Computed values

## Rb3CePr2Se6 (C2/m)
r2SCAN+rVV10 results
number of electrons in occupied 4p states per Se atom: 4.9
barycentre of the filled part of the Se 4p band referenced to the valence band edge E$_{v}$: -2.62 eV

## Y$_{2}$Fe$_{2}$Rh$_{3}$B$_{4}$ (Fmmm)
r2SCAN meta-GGA results
absolute value of the nuclear quadrupole coupling constant of boron: 0.716 MHz
highest ν$_{NQR}$(B): 0.388 MHz

## CsBiBe2Cl8 (R-3)
r2SCAN+rVV10 shifted to the HSE06 gap results
static index of refraction (electronic only): 1.87
electronic dielectric constant: 3.50
589 nm refractive index: 1.92
birefringence Δn at long wavelengths: 0.013
birefringence (λ = 589 nm): 0.017
constringence: 25

## Ba$_{2}$TbRuO$_{6}$ (Fm$\bar{3}$m)
r2SCAN shifted to the HSE06 gap results
α at 589 nm (direct transitions only): 0.00 per μm
ideal PCE at 0.5 μm absorber thickness (direct transitions only): 5.5 %

## (N$_{2}$H$_{5}$)$_{2}$(C$_{6}$O$_{4}$Cl$_{2}$) (P2$_{1}$/c)
r2SCAN+rVV10 results
energy above the ground-state hull: 303 meV atom⁻¹
cohesive energy: 4.36 eV per atom
D$_{calc}$: 1.91 g/cm^3

## bertrandite (Be$_{4}$Si$_{2}$O$_{7}$(OH)$_{2}$)
r2SCAN meta-GGA results
G: 79.2 GPa
elastic modulus: 176 GPa
Poisson's ratio: 0.11
D$_{calc}$: 2.62 g/cm^3
bulk modulus of elasticity: 72.9 GPa
elastic anisotropy index Aᵁ: 0.38
measured: density 2.6 g/cm³ (bertrandite, 298 K), bulk modulus 70 GPa (bertrandite, single crystal, isothermal, static compression)

## Y$_{2}$Ta$_{4}$Al$_{3}$C$_{3}$ (C2/c)
r2SCAN meta-GGA results
Drude plasma frequency: 2.29 eV
Fermi velocity v$_{F}$ (rms): 2.79 ×10⁵ m/s
resistivity–mean free path product (ρλ): 28.3 ×10⁻¹⁶ Ω m²
smallest principal plasma frequency: 2.04 eV
highest plasma frequency ω$_{p}$ in any direction: 2.67 eV
ρ × λ (best axis): 21.7 ×10⁻¹⁶ Ω m²

## Ag2Au3Zn2 (C2/m)
r2SCAN meta-GGA results
formation energy per atom: -0.12 eV per atom

## In5SnBi (P4/mmm), 119Sn Mössbauer spectrum
r2SCAN meta-GGA results
Sn isomer shift δ (vs. CaSnO$_{3}$ or SnO$_{2}$): 2.83 mm/s
Mössbauer quadrupole splitting of tin: -0.44 mm/s
EFG tensor eigenvalue V$_{zz}$ for Sn: 5.35 ×10²¹ V/m²
EFG asymmetry parameter η at the Sn site: 0.00

## LaMgIrGe$_{2}$ (I$\bar{4}$m2)
r2SCAN meta-GGA results
resistivity–mean free path product along the worst axis: 22.4 ×10⁻¹⁶ Ω m²

## lithium gallium disulfide (Pna2$_{1}$)
HSE06 hybrid DFT results
calculated direct band gap: 4.25 eV
calculated band gap including spin-orbit coupling: 4.23 eV
measured: band gap 4.15 eV (orthorhombic Pna21, single crystal, optical absorption), optical gap 4.02 eV (at 80 K, from a Tauc plot of absorption, on a single crystal)

## K$_{2}$MnBr$_{2}$F$_{2}$ (I4/mmm)
r2SCAN+U results
formation energy per atom: -2.37 eV per atom